First-principles data

C16H4Cl4N4 (space group P-1) was studied in PET-OMAD-S+D3(BJ) (machine-learned potential), where its average volume per atom equals 12.3 A^3/atom. Measurements on it find a volume of 12.89 Å³/atom (296 K, diffraction). CrPd9Au2 (space group #139) (I4/mmm ordering, 56% unlike pairs) was studied in r²SCAN (remark: doubtful), where its largest local magnetic moment (spin contribution) equals 3.476 Bohr magnetons and its relative energy E_rel (reference: P4/mmm ordering) equals 5.490 meV/atom.